compound, space group, system, theory, result, experiment
K2Yb2BiSb, #99, Sb-121 Mossbauer data, r2SCAN+rVV10, isomer shift against InSb (Sb) 1.32 mm/s; quadrupole coupling (Sb) -1.78 mm/s; field gradient Vzz (Sb) 4.07 ×10²¹ V/m²; field gradient's asymmetry (Sb) 0.00, -
CeNbO4Cl, C2/m, -, r²SCAN, "electrons per atom (filled shells, Ce 5d) 1.4; band centre from the valence band top (filled shells, Ce 5d) -2.87 eV; electrons per atom (filled shells, Ce 4f) 0.9; band centre from the valence band top (filled shells, Ce 4f) -1.55 eV; electrons per atom (filled shells, Nb 4d) 2.6; band centre from the valence band top (filled shells, Nb 4d) -3.29 eV", -
Ni7GeSb2P2, #139, -, r²SCAN, "electrons per atom (filled shells, Sb 5s) 1.8; band centre from the Fermi level (filled shells, Sb 5s) -9.63 eV; electrons per atom (filled shells, Sb 5p) 3.3; band centre from the Fermi level (filled shells, Sb 5p) -3.84 eV; electrons per atom (filled shells, P 3p) 3.7; band centre from the Fermi level (filled shells, P 3p) -4.33 eV", -
C12H12BrNO5, #4, -, r2SCAN+rVV10, hole mass (at 2° from a) 5.0 m_e; hole mass (along b) 8.2 m_e, -
Rh2HfGa, #225, -, r²SCAN, mean Bader charge (Rh) -1.02 e; mean Bader charge (Hf) 1.73 e; mean Bader charge (Ga) 0.31 e, -
C14H9F5N2O2, P21, -, r2SCAN+rVV10, mean electron mass 9.90 electron masses, -
CsRb2ZnCl5, I4/mcm, -, r2SCAN+rVV10 shifted to the HSE06 gap, refractive index at long wavelengths 1.64; electronic permittivity 2.70; refractive index at 589 nm 1.66; birefringence at long wavelengths 0.008; birefringence at 589 nm 0.009; Abbe number 50, -
Y2Fe5C4, Fmmm, -, r²SCAN, resistivity times mean free path along worst axis 24.1 ×10⁻¹⁶ Ω m²; spin polarisation of current -26 %, -
Y2AuSe, #63, -, r²SCAN, absorption of a small sphere in water (400 to 700 nm) 31 μm²/μm³; absorption of a small sphere in water (700 to 1350 nm) 8.7 μm²/μm³, -
Li6Gd(BO3)3, P21/c, -, r²SCAN, volume 10 Å³ per atom, volume 10.13 Å³/atom (diffraction)
RbCo2ScBr8, #12, -, r2SCAN+U+rVV10, volume 32 Å³ per atom, -
C11H13CuNO6, #4, -, r2SCAN+rVV10, quadrupole coupling size (Cu) 67.4 MHz; highest NQR line (Cu) 33.9 MHz, -
LaMg4Co, #51, -, r²SCAN, elastic constant (C11) 50.7 GPa; elastic constant (C12) 35.5 GPa; elastic constant (C13) 32.2 GPa; elastic constant (C22) 68.0 GPa; elastic constant (C23) 28.2 GPa; elastic constant (C33) 81.5 GPa, -
Ca2Bi, #139, -, r2SCAN+rVV10, electron mass (in the ab plane) 0.56 m_e; electron mass (along c) 3.5 m_e, -
Zn2PAt, #122, -, r2SCAN+rVV10, "electrons per atom (filled shells, Zn 3d) 10; band centre from the valence band top (filled shells, Zn 3d) -6.66 eV; electrons per atom (filled shells, P 3p) 4.7; band centre from the valence band top (filled shells, P 3p) -2.20 eV; electrons per atom (filled shells, At 6p) 5.6; band centre from the valence band top (filled shells, At 6p) -2.56 eV", -
PdGeS3, #12, -, GW (G0W0 from r2SCAN), calculated least direct gap 2.56 eV; quasiparticle weight at valence top 0.74; quasiparticle weight at conduction bottom 0.76; calculated band gap with spin-orbit coupling 2.25 eV; calculated least direct gap with spin-orbit coupling 2.56 eV, -
V4MnRu, #123, -, r²SCAN, plasma frequency 3.64 eV; rms Fermi velocity 3.81 ×10⁵ m/s; resistivity times mean free path 17.0 ×10⁻¹⁶ Ω m²; lowest plasma frequency 2.40 eV; highest plasma frequency 4.12 eV; resistivity times mean free path along best axis 13.0 ×10⁻¹⁶ Ω m², -
tetragonal CsN3, -, -, r2SCAN shifted to the HSE06 gap, refractive index at long wavelengths 1.72; electronic permittivity 2.96; refractive index at 589 nm 1.75; birefringence at long wavelengths 0.318; birefringence at 589 nm 0.352; Abbe number 29, -
C16H14IN3O2, #1, -, r2SCAN+rVV10, mean Bader charge (C) 0.18 e; mean Bader charge (H) 0.07 e; mean Bader charge (O) -1.16 e; mean Bader charge (N) -0.55 e; mean Bader charge (I) 0.08 e, -
Sr2Rh2Cu3, #12, -, r²SCAN, calculated band gap 0.0 eV, -
Ti3AsTe3, P63/m, -, r2SCAN+rVV10, states at Fermi level with spin-orbit coupling 0.41 per eV per atom, -
Mg5O(OH)8, P-3m1, -, r2SCAN+rVV10, distance to the next valence band 0.00 eV, -
Mg2B25, P-4n2, -, r²SCAN, hydrostatic bulk modulus 204 GPa, -
VMnGaC, P-3m1, -, r²SCAN, site moments (Mn) 2.40 μB; site moments (Ga) -0.05 μB, -